Simulation summary

tetragonal intermetallic RhPt3 (P4/mmm, no. 123), (110) surface plane, 7.8-Å-thick slab; GGA-PBEsol; γ_surf 2.3 J/m2
rhombohedral Li2HfTeO6 (R3, no. 146), P substituting for O (4-fold site), substitution level 1/24; GGA-PBEsol; calculated largest spacing between adjacent energy levels near the Fermi level 0.719 eV; calculated occupied-unoccupied gap 0.719 eV [measured: undoped Li2HfTeO6 (R3): band gap 3.98 eV (powder)]
tetragonal intermetallic YIr4Ga6 (I-42m, no. 121), (001) surface plane, 13.8-Å-thick slab; MS0; work function φ 4.6 eV
triclinic strontium zirconium oxide Sr4Zr4O11 (P1, no. 1), Ta substituting for Zr (site 4 of 4), substitution level 1/8; r²SCAN; a 5.805 Å; lattice parameter b 5.798 Å; lattice constant c 8.203 Å; ⟨d⟩ from the doped site to its 6 NNs 2.018 Å; ΔV/V (per-atom volumes) -0.864 %
tetragonal cesium silver cadmium telluride CsAgCdTe2 (I-4m2, no. 119), (100) surface plane, 4.6-Å-thick slab; GGA-PBEsol; γ_surf 0.3 J/m2
tetragonal intermetallic Pt4Ag5 (I4/mmm, no. 139), Cu substituting for Pt, substitution level 1/12; GGA-PBEsol (remark: doubtful); substitution energy -0.2 eV
triclinic PdSeI2 (P-1, no. 2), (010) surface plane, 12.7-Å-thick slab; HSE; CBM depth below vacuum 5.7 eV
monoclinic barium vanadium oxide Ba2V3O9 (P2_1, no. 4), Ti substituting for vanadium (site 3 of 3), substitution level 1/6; TASK; net spin magnetic moment per cell 1 μB; largest atomic spin magnetic moment 1.091 μB
rhombohedral silver gold indium oxide Ag3AuIn4O8 (R-3m, no. 166); mBJ; average electron effective mass 0.51 m_e
CrPS4 (C2/m); rVV10; magnetization M 0.5 μB per atom
YLuO3 (R-3), (0001) surface, 14.9 Å film; HSE; calculated band gap 3.5 eV
trigonal GeGaBiSe (P3m1, no. 156); HSE06+D3; calculated band gap 0.6 eV
triclinic potassium bismuth oxide K3BiO4 (P-1, no. 2); HISS+SOC; calculated E_g^dir 3.651 eV
orthorhombic intermetallic V13Cr3 (Amm2, no. 38); r²SCAN; a 5.898 Å; lattice parameter b 8.126 Å; lattice constant c 8.575 Å
Ba2Cu3O5 (Cmmm); optPBE-vdW (remark: doubtful: it includes the strain energy of another functional's geometry); formation enthalpy -1.6 eV atom⁻¹
V5Sn (Cmmm), (100) surface, 4.3 Å film; r²SCAN; avg. NN distance r_NN 2.482 Å; z_max − z_min of the slab's atomic positions 2.956 Å; shortest interatomic distance 2.399 Å
tetragonal beryllium copper silver chloride BeCuAgCl4 (I-4, no. 82); HSE (remark: doubtful: it includes the strain energy of another functional's geometry); enthalpy of mixing ΔH_mix from the I-42m end members BeCu2Cl4 and BeAg2Cl4 1.176 meV/atom
tetragonal Zr4CoIrPt2Cu4Al4 (I-42m, no. 121); HSE (remark: doubtful: it includes the strain energy of another functional's geometry); formation enthalpy -0.7 eV atom⁻¹
titanium dioxide-B, Zr substituting for Ti (6-fold site), substitution level 1/12; MACE-MPA-0 (machine-learned potential); substitution energy -0.7 eV
β-MgMoO4 (C2/m), Sn substituting for Mo (site 2 of 2), 1 in 4; LDA+U; net spin magnetic moment per cell 2 μB; largest atomic spin magnetic moment 0.624 μB
Hf3Zr3GaBi2 (P-62m); MS1; formation enthalpy -0.5 eV atom⁻¹
rhombohedral intermetallic Mg3VRh4 (R-3m, no. 166), (10-10) surface plane, 3.7-Å-thick slab; rev-vdW-DF2 (remark: doubtful: it includes the strain energy of another functional's geometry); γ_surf 1.9 J/m2
monoclinic Cu2SiS3, Mo substituting for Si, substitution level 1/6; DSH; calculated largest spacing between adjacent energy levels near the Fermi level 1.966 eV; calculated occupied-unoccupied gap 1.966 eV; net spin magnetic moment per cell 2 μB; largest atomic spin magnetic moment 1.333 μB [measured: undoped Cu2SiS3 (Cc): band gap 2.56 eV (powder)]
monoclinic intermetallic Pd6Au2Ag (C2/m, no. 12), (100) surface plane, 8.4-Å-thick slab; GGA-PBEsol; γ_surf 1.8 J/m2
MnS2 (P-3m1), sheet, 2 layers; SCAN+rVV10; CBM depth below vacuum 5.6 eV
monoclinic zirconium platinum germanide Zr2PtGe (P2_1/m, no. 11), (010) surface plane, 3.9-Å-thick slab; r²SCAN; γ_surf 1.9 J/m2
monoclinic intermetallic Mn2Fe9Pt (P2/m, no. 10), Li substituting for Mn, substitution level 1/6; GGA-PBEsol; a 6.361 Å; lattice parameter b 2.809 Å; lattice constant c 8.035 Å; ⟨d⟩ from the doped site to its 14 NNs 2.610 Å; ΔV/V (per-atom volumes) 0.285 %
DyVO4 (I41/a), (001) surface, 5.6 Å film; GGA-PBEsol; avg. NN distance r_NN 1.797 Å; z_max − z_min of the slab's atomic positions 4.553 Å; shortest interatomic distance 1.681 Å
orthorhombic magnesium cyanamide (Pnma, no. 62), (010) surface plane, 4.9-Å-thick slab; DFT-LDA; calculated E_g^dir 3.141 eV
trigonal zirconium titanium tin sulfide ZrTi2Sn2S10 (P3m1, no. 156), Br substituting for S (site 6 of 10), substitution level 1/30; HSE06+D3(BJ) (remark: doubtful: it includes the strain energy of another functional's geometry); substitution energy 0.5 eV
monoclinic calcium antimonide CaSb3 (C2/m, no. 12), neutral Ca vacancy, Sb-rich case, periodic cell with 32 atoms; r²SCAN+D3(BJ)-ATM (remark: doubtful: it includes the strain energy of another functional's geometry); defect formation enthalpy ΔH_f 1.2 eV
cubic calcium indium oxide Ca3InO (Pm-3m, no. 221); r²SCAN; volume 23 Å³/atom